Computed values

At the PBEsol level, fcc copper shows an average nearest-neighbour interatomic distance of 2.522 Å, a unit-cell parameter a of 3.566 Å and an average distance from the Cu site to its 12 nearest neighbors of 2.522 Å. Measurements on it find a = 3.617 Å (diffraction).
According to PBE, Co2FeWP2 (space group Pmc21) (-4.5% biaxial strain parallel to (001), zero out-of-plane strain) has an average nearest-neighbour interatomic distance of 2.171 Å, a d_min(Co–first shell) of 2.062 Å and a longest center-to-vertex distance in the Co coordination polyhedron of 2.217 Å.
At the PBE level, NbTaCN (space group R3m) (+2.25% shear deformation between [1-100] and [0001]) shows an average nearest-neighbour interatomic distance of 2.183 Å, a d_min(Nb–first shell) of 2.179 Å and a longest center-to-vertex distance in the Nb coordination polyhedron of 2.351 Å.
At the r2SCAN+D3(BJ) level, HfWSSe3 (space group P3m1) (cell parameters taken from WMoSSe3) shows an average nearest-neighbour interatomic distance of 2.517 Å and an average distance from the Hf site to its 6 nearest neighbors of 2.534 Å.
According to r2SCAN, lutetium niobate (space group P-4m2) (cell parameters taken from ScNbO4) has an average nearest-neighbour interatomic distance of 2.053 Å and an average distance from the Lu site to its 4 nearest neighbors of 2.113 Å.
According to PBE, CdZn3Se3Te (space group Pmm2) (+1.8% shear strain between [010] and [100]) has an average nearest-neighbour interatomic distance of 2.548 Å, a d_min(Se–first shell) of 2.507 Å and a longest center-to-vertex distance in the Se coordination polyhedron of 2.672 Å.
According to PBEsol, a sheet of TaSe2 (on the lattice of MoSe2) has an average nearest-neighbour interatomic distance of 2.557 Å, a thickness t measured between outermost atomic centres of 3.451 Å and an average distance from the Ta site to its 6 nearest neighbors of 2.557 Å.
At the PBEsol level, a 2D form of WSeTe (uniaxial ε = +0.75% along the shortest lattice translation) shows an average nearest-neighbour interatomic distance of 2.592 Å, a thickness t measured between outermost atomic centres of 3.483 Å, a d_min(Se–first shell) of 2.537 Å, a longest center-to-vertex distance in the Se coordination polyhedron of 2.542 Å and an in-plane lateral strain of -0.121 %.
At the LDA level, a 2D form of vanadium disulfide (uniaxial strain εyy = +1.5%, y in-plane and ⊥ shortest lattice vector) shows an average nearest-neighbour interatomic distance of 2.310 Å, a thickness t measured between outermost atomic centres of 2.918 Å, a d_min(S–first shell) of 2.310 Å, a longest center-to-vertex distance in the S coordination polyhedron of 2.320 Å and an in-plane lateral strain of -0.183 %.
According to PBE, Cs3La3Si2Br4 (space group Cc) (on the lattice of Cs3La3Si2I4) has an average nearest-neighbour interatomic distance of 3.196 Å and a mean first-shell distance at the Br site of 3.391 Å.
At the PBE level, TiPt2NiSi4 (space group Pm) (+2.4% biaxial strain in the (010) plane, other dimensions held) shows an average nearest-neighbour interatomic distance of 2.450 Å, a d_min(Ni–first shell) of 2.394 Å and a longest center-to-vertex distance in the Ni coordination polyhedron of 2.975 Å.
At the PBE level, Ni3CoGeSi3 (space group Pm) (cell parameters taken from CoPt3GeSi3) shows an average nearest-neighbour interatomic distance of 2.389 Å and an average distance from the Ni site to its 10 nearest neighbors of 2.661 Å.